compound & space group & case & method & remark & result & experimental value \\
\hline
monoclinic ordered Ba$_{0.25}$Sr$_{0.75}$PtTe & C2/m & +0.5% uniaxial strain along [010] & MACE-MPA-0 (machine-learned potential) & - & energy relative to the unstrained cell 0.113 meV/atom; uniaxial stress, positive in tension 0.257 GPa & - \\
C20H14N2O2 & P-1 & - & HSE06+D3(BJ) & - & computed smallest direct gap 2.707 eV & - \\
tetragonal La$_2$Cu$_4$P$_3$ (lanthanum copper phosphide) & I$\bar{4}$m2 & - & MACE-MPA-0 (machine-learned potential) & without LO-TO splitting & highest zone-center phonon 334 cm⁻¹ & - \\
monoclinic Sr$_2$Zr$_3$O$_8$ (strontium zirconium oxide) & C2/m & - & RS-DDH & - & computed band gap 6.53 eV & - \\
trigonal ZrTaGaC (zirconium tantalum gallium carbide) & P$\bar{3}$m1 & P-3m1 order with 0% unlike pairs & r2SCAN meta-GGA & - & density of states within about 0.4 eV of the Fermi level 0.338 states/eV per atom & - \\
cubic intermetallic HfRhAgSn & F$\bar{4}$3m & - & GGA-PBEsol & - & computed band gap 0.00 eV & - \\
rhombohedral Al$_3$SbO$_7$ & R3m & on the lattice of Al3PO7 & PBEsol+D3(BJ) & - & electron effective mass 0.48 electron masses & - \\
InAuAs2 & C2/m & +0.8% biaxial strain in the (001) plane & PET-OMat-S (machine-learned potential) & - & energy relative to the unstrained cell 0.883 meV/atom; mean in-plane stress, positive in tension 0.741 GPa & - \\
tetragonal intermetallic Cr$_2$Al & I4/mcm & - & WC & - & density of states within about 0.2 eV of the Fermi level 1.127 states/eV per atom & - \\
tetragonal CdRuNi$_2$C (cadmium ruthenium nickel carbide) & P4/mmm & +1.5% uniaxial strain along [100] & HSE06 hybrid DFT & - & density of states within about 0.2 eV of the Fermi level 0.114 states/eV per atom; energy relative to the unstrained cell 2.040 meV/atom; uniaxial stress, positive in tension 3.597 GPa & - \\
hexagonal tin ditelluride & P6$_3$mc & - & optB88-vdW & doubtful: it relaxed to a cell whose proportions differ from the given one's by over 8% & volume 32.9 Å³ per atom & - \\
Fe3Sn & P63/mmc & spins parallel & SOGGA & - & density of states within about 0.2 eV of the Fermi level 0.643 states/eV per atom; spin polarisation near the Fermi level -8.29 %; largest spin moment on one atom 2.200 μB & Fe3Sn (P63/mmc): ordered moment = 2.27 μB (single crystal, for Fe, 2 K, SQUID saturation magnetisation per Fe) \\
NiNb2S4Se2 & C2/m & - & rVV10 & without LO-TO splitting & highest zone-center phonon 369 cm⁻¹ & - \\
orthorhombic PbCd$_2$SnTe$_4$ (lead cadmium tin telluride) & Pmmm & - & HSE06 hybrid DFT & - & computed band gap 0.00 eV & - \\
rhombohedral Pb$_3$BeTe$_3$S & R3m & - & TASK & - & hole mass (harmonic mean over directions) 0.414 m_e & - \\
monoclinic C$_6$H$_{14}$N$_4$O$_6$ & P2$_1$/c & - & HSE06+D3 & - & lattice constant a 5.036 Å; lattice constant b 10.40 Å; lattice constant c 10.17 Å; density 1.532 g/cm³; mean distance to the nearest neighbour 1.102 Å; β of the conventional cell 104.3 ° & a = 5.108, b = 10.539, c = 10.223 Å (200 K, X-ray diffraction, on the paper's own axes) \\